With r2SCAN, we obtain for Ag$_4$HgI$_6$ (Cc, monoclinic) a bulk modulus K of 18 GPa.
With r2SCAN, we obtain for BaGaBi$_2$ (C2/c, monoclinic) a bulk modulus K of 30 GPa.
Calculations on AuBe$_2$ (Fd$\bar{3}$m, cubic) with r2SCAN yield a bulk modulus K of 160 GPa.
With PBEsol, we obtain for Ba4Mg (I4/mmm) a bulk modulus K of 10 GPa.
Calculations on forsterite (Mg2SiO4) (Pnma) with r2SCAN+U yield a bulk modulus K of 132 GPa. In the lab, it shows a bulk modulus of 129.5 GPa (295 K, Voigt-Reuss-Hill average of measured elastic constants).
Calculations on Sr2P2Se6 (P21/c) with r2SCAN+rVV10 yield a bulk modulus K of 33 GPa.
Calculations on BeAs$_2$ (I4$_1$22, tetragonal) with r2SCAN yield a bulk modulus K of 61 GPa.
Calculations on SmSnBi (Cmcm, orthorhombic) with r2SCAN+rVV10 yield a bulk modulus K of 62 GPa.